DFT results

At the DFT (PBEsol) level, Cu2TaNbO6 (R3) (under an applied pressure of 6 GPa) shows an a of 5.127 Å, a length of lattice vector c of 14.06 Å, a calculated density of 7.737 g/cm^3 and an average nearest-neighbor distance ⟨d_NN⟩ of 1.952 Å. According to DFT (PBE), a 2D sheet of SnPtSe4 (+2.4% in-plane uniaxial strain perpendicular to the shortest lattice vector) has an in-plane transverse strain of -0.456 %. At the DFT (r2SCAN) level, KNaH4N2 (Pm) shows an average electron effective mass of 0.43 m₀. According to rSCAN, IrCoAl2 (P4/mmm) has a DOS near E_F (about ±0.2 eV) of 0.201 states/eV per atom, an average Fermi velocity of 6.644 10⁵ m/s, a spin polarization ratio near the Fermi energy of 39.89 % and a highest spin moment of any atom of 0.560 μB. At the DFT (PBE) level, h-ScN (P63/mmc) shows a lowest ω_opt(Γ) (< 0 if imaginary) of 226.3 1/cm. According to DFT (PBEsol), cubic BaZrO3 (Pm-3m) (under an applied pressure of 5 GPa) has a bulk modulus K of 185 GPa. At the SevenNet-0 (machine-learned potential) level, GeSi3 (R3m) (remark: without LO-TO splitting) shows a highest Γ-point phonon frequency of 394 1/cm. Measurements on Si0.75Ge0.25 (diamond-type random alloy, Fd-3m) find a highest zone-centre phonon of 502 cm⁻¹ (film, 300 K, Raman scattering). According to SevenNet-l3i5 (machine-learned potential), MgCd2ZnO4 (P3m1) has a heat of formation of -1.5 eV/atom.